Formula	Space group	System	Functional	Remark	Highest optical phonon frequency at Γ [cm⁻¹]	experiment
Co3GeIrSi3	R3	under an applied pressure of 5 GPa	PBEsol	without LO-TO splitting	424	-
vanadium hafnium tantalum oxide VHf2TaO8	P2/m	-	SevenNet-l3i5 (machine-learned potential)	without LO-TO splitting	759	-
wurtzite ZnSe	P63mc	+3% biaxial strain in the (0001) plane, other dimensions held	PBEsol	without LO-TO splitting	200	unstrained ZnSe (zincblende, F-43m): highest zone-centre phonon = 207 cm⁻¹ (Raman scattering)
ordered Sn2.5Ge0.5C2	R3m	-	PET-OMAD-S (machine-learned potential)	doubtful: it relaxed to a cell whose proportions differ from the given one's by over 8%; without LO-TO splitting	613	-